First-principles data

Compound & Space group & experiment & Method & V/N [Å³/atom] \\
\hline
YRuRhGe2 & I-4m2 & - & r2SCAN & 17.5 \\
rhombohedral YFe2Ni & #166 & - & r2SCAN & 15.4 \\
Sr2Rh5Cu12 & R-3m & - & r2SCAN & 14.8 \\
triclinic VMoO5 & #2 & VMoO5 (P4/n): volume 13.30 Å³/atom (diffraction) & r²SCAN+U & 16.0 \\